Simulation summary

| crystal | space group | case | functional | remark | result | expt. |
|---|---|---|---|---|---|---|
| tetragonal Rh₂PtGa | P4/mmm | - | LDA | - | calculated band gap 0.00 eV | - |
| tetragonal InYSn₂ | P4/mmm | - | PET-MAD-S 1.6 (machine-learned potential) | - | bulk modulus K 53 GPa | - |
| La2PdZnAs2O2 | P-4m2 | +0.8% uniaxial strain along [100] | HSE06 | - | DOS within ~0.2 eV of EF 0.341 states/eV per atom; E(ε) − E(0) 0.424 meV atom⁻¹; uniaxial tensile stress (negative in compression) 0.851 GPa | - |
| tetragonal Ba₃CoN₂O | P4/mmm | - | HSE06 | without LO-TO splitting | highest phonon wavenumber at q = 0 (without LO–TO splitting) 733 cm^-1 | - |
| monoclinic Sn₂O₃ | P2₁/c | (001) biaxial strain, ε = -1.5% | r2SCAN | without LO-TO splitting | highest phonon wavenumber at q = 0 (without LO–TO splitting) 656 cm^-1 | - |
| tetragonal Cs₂HgGeSe₄ | I-42m | - | B1WC | - | calculated Eg^dir 2.595 eV | - |
| LiNbO3-type MgTiO₃ | - | +2% [11-20] uniaxial strain | PBEsol | without LO-TO splitting | highest phonon wavenumber at q = 0 (without LO–TO splitting) 775 cm^-1 | unstrained MgTiO3 (R-3): highest zone-centre phonon = 714 cm⁻¹ (powder, 293 K, Raman spectroscopy) |
| trigonal Mg₃Pb₃Se₅Te | P3m1 | - | HSE06 | - | mean atomic volume 33.1 Å³/atom | - |
| tetragonal VGe₂ | I4/mmm | - | PBEsol | - | DOS within ~0.2 eV of EF 0.425 states/eV per atom; average Fermi velocity 4.850 10⁵ m/s | - |
| MgCdC2N4 | R-3m | 1 + 1 superlattice | PBEsol | - | electron effective mass 0.87 m0 | - |
| monoclinic Ba₂BiSbO₆ | - | - | PBEsol | - | average distance from Bi to its 6 nearest neighbors 2.313 Å; average distance from Sb to its 6 nearest neighbors 2.009 Å | - |
| cubic MnFe₂Al | Fm-3m | - | PET-OMat-S (machine-learned potential) | not the ground state | ΔHf -0.21 eV atom⁻¹ | - |